Calculated properties

| Compound | Symmetry | System | Method | Result | observed |
|---|---|---|---|---|---|
| magnesium vanadium oxide (MgV₄O₁₀) | Amm2 | - | r²SCAN+U | atomic volume 13.5 A^3/atom | - |
| K₂HgGeTe₄ | I4̄2m | - | r2SCAN meta-GGA | optical dielectric constant calculated with r2SCAN 8.22 | - |
| perovskite CaTcO₃ | - | (010) facet | r2SCAN meta-GGA | surface energy per unit area 1.47 J/m^2 | - |
| cesium cobalt fluoride (CsCoF₆) | R3̄m | - | HSE06 hybrid DFT | atomic volume 18.7 A^3/atom | - |
| lanthanum platinum phosphide (LaPtP) | P6₃/mmc | - | r2SCAN meta-GGA | mass density 9.52 g/cc; energy relative to competing phases -90 meV per atom; cohesive energy of the solid 5.88 eV per atom; DOS at EF 0.28 per eV per atom | - |
| strontium iron oxide (Sr₃Fe₂O₅) | Immm | - | derived from the RPA on the spins' coupling (on r²SCAN+U's orbitals) | ΔE_RPA = E(FM) − E(lowest antiparallel order) 109 meV per magnetic atom | - |
| β-Ag₂MoO₄ | - | - | r2SCAN meta-GGA | atomic volume 14.4 A^3/atom | volume = 14.45 Å³/atom (298 K, diffraction) |
| trigonal Se | P3121 | - | the RPA on formation and cohesion (on r²SCAN's orbitals) | cohesive energy in the random-phase approximation 2.37 eV per atom; random-phase-approximation (RPA) formation energy 0.00 eV per atom | cohesive energy = 54 kcal/mol, or 2.34 eV per atom (heat of formation of gaseous atoms); Se (P21/c): formation enthalpy = 2.151 kJ/mol (0 K, evaluated calorimetry) |